ClSTi [Pmmn, orthorhombic]; r²SCAN+rVV10; B_0 33 GPa
HfO2 [P42/nmc]; PBEsol; B_0 202 GPa; vs observed: HfO2 (PbCl2 type, Pnma): bulk modulus 340 GPa
AlBeO6ScTi [P212121, orthorhombic]; r2SCAN; B_0 209 GPa
MnNi3Sb3Ti2 [Amm2, orthorhombic]; r2SCAN; B_0 127 GPa
OsTeZr [F-43m, cubic]; r2SCAN; B_0 161 GPa
Al5Nb [R32, rhombohedral]; PBEsol; B_0 111 GPa
B2O6SiV [R-3, rhombohedral]; r²SCAN+U; B_0 192 GPa
Bi2GeO8Te [P-1, triclinic]; r²SCAN+rVV10; B_0 127 GPa
Ge3Se10Zn4 [I-42d, tetragonal]; r²SCAN+rVV10; B_0 43 GPa
Be2MgPt2 [P42/mnm, tetragonal]; PBEsol; B_0 163 GPa
SbSc2Te [Pmma, orthorhombic]; r²SCAN+rVV10; B_0 72 GPa
Li2MgO4Ti [Pmn21, orthorhombic]; r2SCAN; B_0 84 GPa
2H-AlCuO2; r²SCAN+U; B_0 185 GPa; vs observed: AlCuO2 (R-3m): bulk modulus 200 GPa (high-pressure X-ray diffraction)
BiLu7Mo4O24 [C2, monoclinic]; r²SCAN+U; B_0 128 GPa
AgO2Tl [P63/mmc, hexagonal]; r²SCAN+rVV10; B_0 110 GPa
HfB [Cmcm]; r2SCAN; B_0 203 GPa